{"formula": "Al1 As1 Ga4 P4", "sg": "No. 119", "xc": "HISS", "calculated widest gap near the Fermi level [eV]": 2.383, "calculated gap between filled and empty levels [eV]": 2.383}
{"formula": "Ca1 O4 W1", "sg": "No. 88", "xc": "DD-RSH-CAM+SOC", "calculated widest gap near the Fermi level [eV]": 7.559, "calculated gap between filled and empty levels [eV]": 7.559}
{"formula": "B1 C4 N4 Tl1", "sg": "No. 15", "xc": "HSE06", "calculated widest gap near the Fermi level [eV]": 6.603, "calculated gap between filled and empty levels [eV]": 6.603}
{"formula": "Ir1 O6 Sc3", "sg": "No. 148", "case": "neutral Ir monovacancy (V_Ir) (site 1 of 2), cell size N_atoms = 40", "xc": "DD-RSH-CAM", "remark": "doubtful", "calculated widest gap near the Fermi level [eV]": 2.668}
{"formula": "Cd1 Mg2 O8 Zn5", "sg": "No. 156", "case": "neutral Zn monovacancy (V_Zn) (site 1 of 5), cell size N_atoms = 64", "xc": "DD-r2SCANH", "remark": "doubtful", "calculated widest gap near the Fermi level [eV]": 1.617}
{"formula": "alpha-Zn3P2", "sg": "No. 137", "xc": "r2SCANh", "calculated widest gap near the Fermi level [eV]": 1.230, "calculated gap between filled and empty levels [eV]": 1.230, "lab value": "band gap 1.5 eV (300 K, direct)"}
{"formula": "Cd1 Se1 Te7 Zn7", "sg": "No. 6", "case": "neutral antisite Zn on the Te sublattice (Zn_Te) (site 6 of 7), cell size N_atoms = 32", "xc": "r2SCANh", "calculated widest gap near the Fermi level [eV]": 0.438, "calculated gap between filled and empty levels [eV]": 0.438}
{"formula": "Al7 As4 Sb3", "sg": "No. 44", "xc": "HSE06", "calculated widest gap near the Fermi level [eV]": 1.371, "calculated gap between filled and empty levels [eV]": 1.371, "lab value": "Al7 As4 Sb3 (alloy, F-43m): band gap 1.64 eV (film, photocurrent spectrum)"}
{"formula": "Cd1 Hg3 S4", "sg": "No. 31", "case": "Au-for-Cd substitution (Au_Cd), 1/4 substitution", "xc": "HSE06", "calculated widest gap near the Fermi level [eV]": 0.438, "calculated gap between filled and empty levels [eV]": 0.000}
{"formula": "F6 Pd1 Tl2", "sg": "No. 225", "case": "Sn-for-Tl substitution (Sn_Tl), 1/8 substitution", "xc": "HSE06", "remark": "doubtful", "calculated widest gap near the Fermi level [eV]": 2.557}
{"formula": "Al1 In2 N4 Sc1", "sg": "No. 166", "case": "neutral antisite Al on the In sublattice (Al_In), cell size N_atoms = 32", "xc": "RS-DDH", "calculated widest gap near the Fermi level [eV]": 2.692, "calculated gap between filled and empty levels [eV]": 2.692}
{"formula": "Cs1 Rb1 S4 Sb2", "sg": "No. 5", "case": "neutral Cs monovacancy (V_Cs), cell size N_atoms = 32", "xc": "PBEsol", "calculated widest gap near the Fermi level [eV]": 1.711, "calculated gap between filled and empty levels [eV]": 0.000}